Simulation summary

compound, symmetry, system, method, remark, computed band gap [eV], measured
Al₂NP, P3m1, -, hybrid DFT (HSE06), -, 0.3, -
Cd₂ZnS₃, Cmc2₁, -, DFT (LDA), -, 1.2, -
silicon, -, -, HSE06@PBE, -, 1.1, "band gap = 1.17 eV (diamond cubic, 0 K, literature experimental gap versus temperature)"
AuPt₃(001) slab, C2/c, film 6.9 angstroms in thickness, PW91, -, 0.0, -
half-Heusler ZrNiSn, F-43m, "(110) surface, 10.7 Å film", DFT (LDA), -, 0.0, "bulk ZrNiSn (half-Heusler, F-43m): band gap = 0.66 eV (single crystal, ARPES)"
Mo₂SeS₂Te, -, sheet, PBE0@PBE, -, 2.6, -
Si₂P₂S(010) slab, Cmc2₁, film 12.5 angstroms in thickness, hybrid DFT (HSE06), -, 1.9, -
MoNb₂TiN₄, P6̄m2, -, DFT-PBE, -, 0.0, -
WMoS4, Cm, "sheet, 2 layers", hybrid DFT (HSE06), -, 1.8, "WMoS4 (alloy, P63/mmc): optical gap = 1.87 eV (1 layer, reflectance contrast at room temperature)"
Pb₃SeTe₂, I4/mmm, -, PBE0@PBE, -, 1.3, -
lithium metasilicate(110) slab, Cmc2₁, film 9.2 angstroms in thickness, DFT-PBE, -, 4.5, -
HfSiC₂, R3m, -, DFT-PBE, -, 1.3, -
AgLi₃Cl₃Br, I4mm, -, HSE03, -, 3.6, -
Re3Co, -, "(10-10) film, about 9 Å thick", DFT (r2SCAN), -, 0.0, -
Sn₂SSe, Pmc2₁, -, PBE0@PBE, -, 1.7, -
TiP-type ZrAs, P63/mmc, "(11-20) surface, 3.8 Å film", DFT-PBEsol, -, 0.0, "bulk ZrAs (P63/mmc): band gap = 0 eV (metallic, no gap)"
WSiC₂(112̄0) slab, P6₃mc, film 7.8 angstroms in thickness, DFT (LDA), -, 0.0, -
Cd₄ZnSSe₂Te₂, Cm, -, HSE06@PBE, -, 1.0, -
K4NaCl5, C2/m, "(100) surface, 12.8 Å film", hybrid DFT (HSE06), -, 4.7, -
CoLaSi(100) slab, P4/nmm, film 10.0 angstroms in thickness, DFT-PBEsol, -, 0.0, -
cobalt(II) oxide, -, "(001) film, ~12 Å thick", DFT (LDA), not the ground state, 0.0, -
O3-type sodium chromium disulfide, -, -, DFT (r2SCAN), -, 1.7, -
Pb₃SnO₄, I4mm, -, r2SCAN+rVV10, -, 1.0, -
MgZn2O3, Imm2, -, HSE06@PBE, -, 3.3, "MgZn2O3 (alloy, P63mc): band gap = 3.99 eV (film, optical transmission)"
yttrium pyrogermanate, C2/m, -, DFT-PBEsol, -, 4.0, -
TaTiNb2O8, Pmmm, -, DFT-PBEsol, -, 0.0, -
InGaN2, P3m1, -, HSEsol, -, 1.4, "In0.5Ga0.5N (alloy, wurtzite, P63mc): band gap = 1.75 eV (film, 295 K, optical absorption)"
AlGaIn₃P₅, Imm2, -, DFT-PBEsol, -, 1.1, -
cadmoselite (cadmium selenide), -, -, MS2, -, 1.0, band gap = 1.74 eV (hexagonal)
aluminum monoxycarbide(010) slab, Ima2, film 7.8 angstroms in thickness, PBEsol+D3(BJ), -, 0.5, -
3R-tungsten disulfide, -, "sheet, thickness of 4 layers", DFT (r2SCAN), -, 1.1, "WS2 (R3m): optical gap = 1.95 eV (film, 1 layer, 295 K, micro-photoluminescence peak)"
monoclinic zirconia(001) slab, -, film 7.8 angstroms in thickness, HSE06@PBE, -, 5.8, "bulk ZrO2 (monoclinic, P21/c): band gap = 5.83 eV (direct)"